## monoclinic Ca$_{2}$NbN$_{3}$ (110) in C2/c, Ca termination above N and Ca, from the bulk band edges
r2SCAN results
EA: 0.8 eV

## tetragonal MgCuAs (100) in P4/nmm, a half-occupied layer of MgCuAs termination above MgCuAs, from the bulk band edges
HSE06 results
EA: 3.8 eV

## Nb(S2)(P2S6) in Cmce, (001) surface, ending in S over 2 S, from the bulk band edges
HSE06 results
EA: 3.7 eV

## double perovskite LiLa$_{2}$OsO$_{6}$ (010), O termination above O, from the bulk band edges
HSE06 results
EA: 3.5 eV

## monoclinic Sr$_{2}$SiTe$_{2}$S$_{2}$ (001) in P2$_{1}$/m, Sr termination above Te and 2 S, from the bulk band edges
HSE06 results
EA: 2.1 eV

## monoclinic Ca$_{4}$SiN$_{4}$ (100) in P2$_{1}$/c, Ca termination above N, from the bulk band edges
r2SCAN results
EA: 0.9 eV

## orthorhombic Ca$_{2}$PO$_{3}$N (010) in Pnma, O termination above Ca$_{2}$PON, from the bulk band edges
HSE06 results
EA: 0.6 eV

## monoclinic Ba$_{2}$MgB$_{2}$S$_{6}$ (20-1) in C2/m, S termination above B, from the bulk band edges
r2SCAN results
EA: 3.4 eV

## half-Heusler ThNiSn (100), Ni termination above ThSn, from the bulk band edges
r2SCAN results
EA: 3.7 eV

## triclinic Cs$_{3}$InP$_{2}$ (001) in P-1, Cs termination above Cs and P, from the bulk band edges
HSE06 results
EA: 0.7 eV

## MgCdZn2S4 in I-42m, (110) surface, ending in MgCdS2 over Zn2S2, from the bulk band edges
r2SCAN results
EA: 3.6 eV

## type-I clathrate silicon (100) in Pm-3n, 2 Si termination above 4 Si, from the bulk band edges
HSE06 results
EA: 3.8 eV
experimental value: Si (Fd-3m): electron affinity 3.83 eV ((100) face, angle-resolved UPS)

## Rb2B12H12 in Fm-3, (111) surface, ending in 3 H over Rb, from the bulk band edges
HSE06 results
EA: 0.8 eV

## monoclinic Cs$_{3}$NaPt$_{2}$(CN)$_{8}$·3H$_{2}$O (11-1) in C2/c, N termination above C, NH, Cs (out of CsC), C, H, Pt (out of PtN), a half-occupied layer of C$_{2}$O$_{2}$, N (out of PtN), C (out of CsC), Cs, N and H, from the bulk band edges
r2SCAN+rVV10 results
EA: 3.6 eV

## rhombohedral cadmium cyanamide (CdCN$_{2}$) in R-3m, (01-12) facet, N termination above CdC, from the bulk band edges
r2SCAN results
EA: 2.5 eV

## hexagonal zinc(II) sulfide (ZnS) in P6$_{3}$mc, (10-10) facet, Zn$_{6}$S$_{6}$ termination above Zn$_{7}$S$_{7}$, from the bulk band edges
r2SCAN results
EA: 3.9 eV
experimental value: ZnS (cubic, F-43m): electron affinity 3.9 eV (298 K)

## chalcopyrite CuAlS2 in I-42d, (110) surface, ending in CuAlS2 over CuAlS2, from the bulk band edges
r2SCAN results
EA: 3.3 eV

## tetragonal CuGa$_{2}$AsTe$_{2}$ (001) in I-4m2, a half-occupied layer of Cu termination above Te, from the bulk band edges
r2SCAN+rVV10 results
EA: 4.1 eV

## Mg2TiO4 in P4122, (110) surface, ending in half a plane of Mg over MgTiO3, from the bulk band edges
HSE06 results
EA: 2.1 eV

## Cd2BeO3 in Cmc21, (110) surface, ending in O over CdBeO, from the bulk band edges
HSE06 results
EA: 4.8 eV

## GdMoO4 in I41/amd, (110) surface, ending in 2 O over GdMo, from the bulk band edges
r2SCAN+U results
EA: 4.3 eV

## rhombohedral MnPtF$_{6}$ (0001) in R-3, a half-occupied layer of Mn termination above 3 F, from the bulk band edges
HSE06 results
EA: 6.0 eV

## rhombohedral ZnGaPS (11-20) in R3m, ZnGaPS termination above ZnGaPS, from the bulk band edges
r2SCAN results
EA: 3.5 eV

## triclinic Ba$_{3}$Al$_{4}$O$_{9}$ (001) in P-1, AlO termination above 2 O, from the bulk band edges
HSE06 results
EA: 0.8 eV